First-principles data

## Mn8P2Sb5As (Cm, #8)
PBEsol results
mean atomic volume: 15.5 Å^3/atom

## PbNbF6 (Fm-3m), Ta substituting for Nb, 1 in 4
PBEsol results
substitutional energy: -0.12 eV

## In2AlAs3 (C2, #5), (1 0 0) surface plane, 6.3 Å thick film
HSE06 results
theoretical lowest direct band-gap energy E_dir: 0.926 eV

## SnAt2 (P63mc, #186), free-standing 2D crystal, 1-layer
r²SCAN+rVV10 results
valence band maximum below the vacuum level: 5.57 eV

## Y3Pt2Ni, film with its surfaces parallel to the (110) planes, approx. thickness: 12 Å, orientation: {110} (parent cubic basis), substitution: Co for outermost Pt
SG4 results
theoretical VBM–CBM gap: 0.00 eV

## LaIr2B2C (I4/mmm, #139), (1 0 0) surface plane, 3.8 Å thick film
PBEsol results
WF: 4.29 eV

## SrPdPb3 (Fmm2, #42)
r²SCAN results
remark: doubtful: the k-mesh, or the interpolation on it, may be too coarse
a: 7.099 Å
b-axis lattice constant: 7.133 Å
c-axis lattice parameter: 11.56 Å

## SrBiBS4 (P-1, #2)
r²SCAN results
a: 6.200 Å
b-axis lattice constant: 7.598 Å
c-axis lattice parameter: 7.867 Å

## Cu2GeSeTe2 (Imm2, #44), (1 0 0) surface plane, 8.5 Å thick film
HSE06 results
remark: doubtful
density of states N(E) averaged over approximately E_F ± 0.2 eV: 0.116 states/eV per atom

## Ca4Mg4SiGe3 (I4mm)
r²SCAN results
ΔE_f: -0.60 eV atom⁻¹

## AuSbS2 (P-1), (100) surface, 10.7 Å film
r²SCAN results
surface energy: 0.21 J m⁻²

## Ta3Cr, film with its surfaces parallel to the (110) planes, roughly 9 Å in thickness, outermost Cr sites occupied by Mn
HSE06 results
density of states N(E) averaged over approximately E_F ± 0.2 eV: 0.713 states/eV per atom

## RbHS (Cmcm, #63), (1 0 0) surface plane, 9.8 Å thick film
r²SCAN results
surface energy: 0.20 J m⁻²

## Sr2AuN (R3m, #160), (11-20) surface plane, 7.6 Å thick film
optB88-vdW results
remark: doubtful: it includes the strain energy of another functional's geometry
surface energy: 0.97 J m⁻²

## Ag4Zn (C2/m, #12), Pt substituting for Ag (Pt(Ag)), 1/24 substitution
PET-MAD-S 1.6 (machine-learned potential) results
substitutional energy: -0.57 eV

## Mg6In8Ga (R-3)
WC results
density of states N(E) averaged over approximately E_F ± 0.4 eV: 0.416 states/eV per atom

## CaAgF4 (I41/a, #88), (1 0 1) surface plane, 9.9 Å thick film
r²SCAN results
⟨d_NN⟩: 2.122 Å
slab thickness d between the centres of the outermost atoms: 9.527 Å
separation of the closest pair of atoms: 1.965 Å

## TiMnRuAl (F-43m, #216), Mo substituting for Mn (Mo(Mn)), 1/8 substitution
r²SCAN results
substitutional energy: 0.09 eV

## D022 NbAl3 (I4/mmm)
PBEsol+DMFT results
maximum PM-phase persistent d-shell moment: 0.026 μB
highest instantaneous on-site magnetic moment of the d electrons: 1.701 μB

## Fe3Pt6Mn2Ni (C2/m, #12)
PBEsol results
remark: not the ground state
density of states N(E) averaged over approximately E_F ± 0.4 eV: 1.003 states/eV per atom
spin polarization P close to the Fermi level: -23.29 %
VRH shear modulus G: 97.95 GPa
E_VRH: 255.1 GPa
highest phonon frequency at q = 0 for the cell used in the calculation: 258.2 cm-1
highest spin magnetic moment among all atomic sites: 3.254 μB

## CaCo2P2 (P4/nmm, #129), (1 0 0) surface plane, 15.4 Å thick film
PBEsol results
density of states N(E) averaged over approximately E_F ± 0.2 eV: 0.621 states/eV per atom

## Co3Cu (R-3m, #166), (11-20) surface plane, 6.1 Å thick film
PBEsol results
density of states N(E) averaged over approximately E_F ± 0.2 eV: 1.040 states/eV per atom
spin polarization P close to the Fermi level: -69.78 %
highest spin magnetic moment among all atomic sites: 1.871 μB

## YAG (Y3Al5O12), Hf substituting for Y (Hf(Y)), 1/12 substitution
HSE06 results
theoretical maximum gap around the Fermi energy: 5.069 eV
theoretical HOMO-LUMO energy gap ΔE_HL: 1.129 eV
M_tot per cell: 1 μB
highest spin magnetic moment among all atomic sites: 0.371 μB
observed: undoped Y3Al5O12 (Ia-3d): optical gap 6.9 eV (295 K, host exciton peak)

## NbMoS3Se (Pm, #6)
HSE03 results
density of states N(E) averaged over approximately E_F ± 0.2 eV: 0.415 states/eV per atom

## Nb2MoCN2 (P3m1, #156), neutral N on the C site (N(C)), 24 atoms per supercell, pure elements as reference
HSE06 results
remark: doubtful: it includes the strain energy of another functional's geometry
formation energy: -0.88 eV

## Ti8C3N2 (C2/m), (110) surface, 5.1 Å film
r²SCAN results
WF: 3.45 eV

## La8As5S3 (R-3m, #166), neutral vacant As site (Va(As)) (site 2 of 3), supercell size: 32 atoms
r²SCAN+D3(BJ)-ATM+SOC results
density of states N(E) averaged over approximately E_F ± 0.4 eV: 0.438 states/eV per atom

## Au12InSb3 (Fmm2)
r²SCAN results
theoretical VBM–CBM gap: 0.00 eV

## V2MoAl (P42/mmc), Re substituting for Mo, 1 in 8
r²SCAN results
density of states N(E) averaged over approximately E_F ± 0.4 eV: 1.073 states/eV per atom

## LaSc2Zn (P4/mmm, #123), Lu substituting for Sc (Lu(Sc)), 1/16 substitution
PBEsol results
density of states N(E) averaged over approximately E_F ± 0.4 eV: 1.194 states/eV per atom

## SrSnO3 (R-3c), Pb substituting for Sn, 1 in 8
r²SCAN results
a: 5.773 Å
c-axis lattice parameter: 13.97 Å
⟨d_NN⟩ (dopant site, 6-fold coordination): 2.146 Å
relative change in volume per atom: 1.338 %

## FeAu4 (I4/mmm, #139), (1 0 1) surface plane, 8.4 Å thick film
HSE06 results
magnetization M: 0.69 μB/atom